compound  symmetry  system  method  remark  result  experiment
LiNO3  R3m  -  PBE  -  volume 13 Å³/atom  -
ordered Mg0.75Zn0.25S  P4/mmm  external pressure of 6 GPa  r2SCAN+D4  doubtful: it includes the strain energy of another functional's geometry  enthalpy relative to the R-3m structure -1.94 meV/atom  -
Mn3GeC  I4/mcm  -  PBE  -  volume 11 Å³/atom  volume = 11.68 Å³/atom (diffraction)
AuI  P4_2/ncm  -  LDA (VWN)  -  mean electron effective mass 0.48 m_e  -
Cd8S3Se3Te2  P4mm  -  revTPSS  -  density of states within about 0.4 eV of the Fermi level 0.142 states/eV per atom  -
Cu2O  Pn-3m  -  LDA+U  -  volume 12 Å³/atom  volume = 12.96 Å³/atom (diffraction)
LaYCo4Cd4As4  Pm  on the lattice of LaYCo4Au4As4  PBEsol  -  mean distance to the nearest neighbour 2.492 Å; mean distance from the Cd site to its first shell of neighbours 2.845 Å  -
Zn2MgWO6  I4/m  -  PBE  -  mean electron effective mass 0.31 m_e  -
Li4CaHgSn2  R-3m  -  MACE-MPA-0 (machine-learned potential)  -  volume 21 Å³/atom  -
PtCuAl3  P3m1  (0001) plane strained biaxially by -1%  PBE  -  lowest optical phonon at the zone centre (negative if imaginary) 112.7 cm⁻¹  -
Ag2Cd  I4/mmm  -  SCAN  doubtful  mean Fermi velocity 14.60 10⁵ m/s  -
PbAl2Te4  I422  -  revPBE  -  lowest optical phonon at the zone centre (negative if imaginary) -40.49 cm⁻¹  -
MgCd2SSe2  Imm2  -  LDA  -  formation energy -0.8 eV/atom  -
CoNi2Cu  P2/m  -0.8% strain applied along the [010] axis  MACE-MPA-0 (machine-learned potential)  -  energy relative to the unstrained cell 0.579 meV/atom; uniaxial stress, positive in tension -2.105 GPa  -
PdAuAg6  P4/mmm  (001) plane strained biaxially by -0.8%  EAM (force field)  -  volume 17 Å³/atom  -
Bi3SbTe6  -  two-dimensional (2D) nanosheet  LDA  -  electron affinity 4.7 eV  -
SrFe2P2  I4/mmm  -  PBEsol  -  density of states within about 0.2 eV of the Fermi level 0.475 states/eV per atom; Drude plasma energy (mean over directions) 3.339 eV; Drude plasma energy (in the basal plane) 3.428 eV; Drude plasma energy (along c) 3.155 eV; resistivity times mean free path, ρλ (mean over directions) 18.06 10⁻¹⁶ Ω m²; resistivity times mean free path, ρλ (in the basal plane) 17.50 10⁻¹⁶ Ω m²  -
1T-HfS2  P-3m1  +2% uniaxial deformation along [1-100], cell otherwise fixed  PBE+D3(BJ)  -  lowest optical phonon at the zone centre (negative if imaginary) 146.3 cm⁻¹; mean electronic relative permittivity 8.719; long-wavelength refractive index (mean over directions) 2.953  unstrained HfS2 (CdI2 type, P-3m1): electronic permittivity = 6.2 (in the basal plane, 298 K, infrared reflectance); unstrained HfS2 (P-3m1): refractive index = 2.49
Zn3S2Se  I-4m2  -  Stillinger-Weber (force field)  -  lowest optical phonon at the zone centre (negative if imaginary) 102.8 cm⁻¹  -
InAlGa2As2Bi2  Pm  +3.6% shear strain between [001] and [010]  PBE  -  computed band gap 0.0 eV  -
LuGaAl2O6  R3  +2.4% biaxial strain in the (10-10) plane  LAK  -  mean electron effective mass 0.38 m_e  -
Ba2MnS3  P-6  -  SevenNet-0 (machine-learned potential)  doubtful: it relaxed to a cell whose proportions differ from the given one's by over 8%  shear modulus (Hill average) 7.97 GPa; Young's modulus (Hill average) 21.62 GPa; elastic constant C11 42.82 GPa; elastic constant C12 31.70 GPa; elastic constant C13 9.93 GPa; elastic constant C33 42.35 GPa  -
GeSi4C4Sn  Imm2  (001) plane strained biaxially by +2%  MACE-MPA-0 (machine-learned potential)  -  energy relative to the unstrained cell 6.734 meV/atom; mean in-plane stress, positive in tension 3.998 GPa  -
MoS2  -  two-dimensional (2D) nanosheet  PBEsol  -  ionization energy 5.9 eV  -
HfTaAlC  P-3m1  +2.4% strain applied along the [0001] axis  PBE  -  density of states within about 0.2 eV of the Fermi level 0.338 states/eV per atom; energy relative to the unstrained cell 6.461 meV/atom; uniaxial stress, positive in tension 5.324 GPa  -
ordered Zr0.5Ti0.5O2  Cmmm  +0.75% strain applied along the [001] axis  rigid-ion Morse (force field)  without LO-TO splitting  highest zone-center phonon frequency 908 cm-1  unstrained Zr0.5Ti0.5O2 (alloy, Pbcn): highest zone-centre phonon = 799 cm⁻¹ (Raman spectroscopy)
γ′-Fe4C  -  -  SCAN  doubtful: it includes the strain energy of another functional's geometry  formation energy 0.1 eV/atom  -
CoZnOS  P3m1  (0001) plane strained biaxially by +2.4%  PBE  -  density of states within about 0.2 eV of the Fermi level 0.210 states/eV per atom; mean Fermi velocity 1.364 10⁵ m/s; spin polarisation near the Fermi level -91.32 %; largest spin moment on one atom 2.599 μB  -
ZrGeSi2O8  C2  (100) plane strained biaxially by -3%  SevenNet-0 (machine-learned potential)  -  energy relative to the unstrained cell 2.432 meV/atom; mean in-plane stress, positive in tension -0.790 GPa  -
LaPd3  Pm-3m  using the ScPd3 cell parameters  RPBE  -  density of states within about 0.2 eV of the Fermi level 0.211 states/eV per atom; mean Fermi velocity 8.128 10⁵ m/s  -
CaMg2PBi  P3m1  -  r2SCAN  -  mean electron effective mass 0.38 m_e  -
SnO2  Fd-3m  -  r2SCAN  -  computed band gap 2.5 eV  SnO2 (rutile, P42/mnm): band gap = 3.7 eV